First-principles data

| crystal | space group | case | theory | remark | result | expt. |
|---|---|---|---|---|---|---|
| monoclinic ordered AlP₀.₅As₀.₅ | Pm | - | PET-MAD-S 1.6 (machine-learned potential) | - | shear modulus (Hill average) 43.59 GPa; Young's modulus (Hill average) 109.0 GPa; Poisson's ratio (Hill average) 0.251; Vickers hardness (empirical estimate) 6.581 GPa | - |
| cubic Ba₂ZrSnO₆ | Fm3̄m | - | rigid-ion Morse (force field) | - | volume 14.4 Å³ per atom | - |
| Ca2AsP5 | Cm | - | r2SCAN | - | volume 20.8 Å³ per atom | - |
| tetragonal CaCo₂As₂ | I4/mmm | (100) facet, 4.0 Å thick | WC | - | net magnetic moment 0.00 μB per atom | - |
| InGaNAs | P3m1 | (11-20) surface, 5.7 Å film | PBE | - | electron affinity 4.69 eV | - |
| Ni2In3 | P-3m1 | - | LDA | - | volume 16.8 Å³ per atom | volume 17.65 Å³/atom (diffraction) |
| monoclinic ordered W₀.₅Mo₀.₅SSe | Cm | 2D sheet, number of layers: 2 | r2SCAN | doubtful | ionization potential 5.26 eV | - |
| tetragonal RuIrGeSi | P4mm | (110) facet, 8.2 Å thick | r2SCAN | - | computed band gap 0.00 eV | - |
| monoclinic ordered Ta₀.₂₅Nb₀.₇₅C | C2/m | point defect H_C (next to 4 Nb and 2 Ta), doped with 25% hydrogen | r2SCAN | - | density of states within about 0.4 eV of the Fermi level 0.305 states/eV per atom | - |
| orthorhombic Zr₂TiC₃ | Immm | (001) facet, 19.5 Å thick | PBEsol | - | work function 3.19 eV | - |
| InSb | - | slab model of the (100) surface, ca. 14 Å thick | PBEsol | - | work function 4.33 eV | - |
| δ′-Ti₂N | - | (100) facet, 4.1 Å thick | PBEsol | - | surface energy 2.04 J/m² | - |
| Mg2Zn2Br7Cl | - | sheet | PBEsol | - | ionization potential 7.17 eV | - |
| orthorhombic In₂SiGeO₇ | Imma | - | SevenNet-0+D3(BJ) (machine-learned potential) | - | bulk modulus 218 GPa | - |
| monoclinic GeHfSiO₆ | P2 | - | PBEsol | - | volume 18.0 Å³ per atom | - |
| rhombohedral VCrF₆ | R3̄ | - | HSE06 | - | largest spin moment on one atom 2.903 μB | - |